First-principles data

Cu2Sc2STe3 (space group C2, no. 5), ε_biax = +1.5% in the (100) plane, all other strains zero
functional: r2SCANh+SOC
calculated E_gap: 0.47 eV

In3NAsSb (space group P3m1, no. 156)
functional: HSE06
DOS near EF (about ±0.2 eV): 0.142 states/eV per atom

LuIr4Au (space group F-43m), on the lattice of LuNi4Au
functional: mBEEF
DOS near EF (about ±0.2 eV): 0.827 states/eV per atom

Hf2GaC (space group R-3m), +1.5% uniaxial strain along [11-20], other dimensions held
functional: r²SCAN
average nearest-neighbour interatomic distance: 2.428 Å
shortest Hf–neighbor distance in the first coordination shell: 2.266 Å
longest Hf bond length in the first coordination shell: 2.285 Å

LuScAu2O6 (space group P2/m, no. 10)
functional: PBEsol
mean atomic volume: 13.3 Å^3/atom

SiGe4C (space group P3m1, no. 156), +1.5% strain applied along the [1-100] axis
functional: GFN1-xTB (tight binding)
calculated E_gap: 0.00 eV

MgIn2ZrN4 (space group I-42m, no. 121)
functional: r2SCAN+D3(BJ)-ATM
remark: without LO-TO splitting
highest optical phonon frequency at Γ: 694 1/cm

HfCu3S4 (space group P-43m, no. 215)
functional: PBEsol
formation energy: -0.61 eV atom⁻¹

Cr4Pd (space group Fmmm, no. 69)
functional: PBEsol
mean atomic volume: 11.9 Å^3/atom

Sc4GaPS2 (space group P2/m, no. 10)
functional: PET-OMat-S (machine-learned potential)
min. optical phonon freq. at Γ (imag. as negative): 121.0 1/cm

CsRbK2OI2 (space group I4mm, no. 107)
functional: SevenNet-l3i5 (machine-learned potential)
mean atomic volume: 40.4 Å^3/atom

rock-salt NbC (space group Fm-3m)
functional: BEEF-vdW
mean atomic volume: 11.3 Å^3/atom
lab value: volume = 11.16 Å³/atom (diffraction)

Ca4La3YZn4 (space group Cm, no. 8)
functional: vdW-DF3-opt2
calculated E_gap: 0.00 eV

ScBiO3 (space group Cc, no. 9), ε_biax = +3% in the (100) plane, all other strains zero
functional: PET-OMat-S (machine-learned potential)
strain energy: 14.76 meV/atom
mean in-plane stress σ∥ (positive = tensile): 5.218 GPa

Cd2InAl3O8 (space group R-3m, no. 166)
functional: AM05
calculated smallest direct gap: 2.159 eV

Pt2P3N (space group P21), -4.5% uniaxial strain along [010]
functional: r²SCAN
remark: without LO-TO splitting
highest optical phonon frequency at Γ: 747 1/cm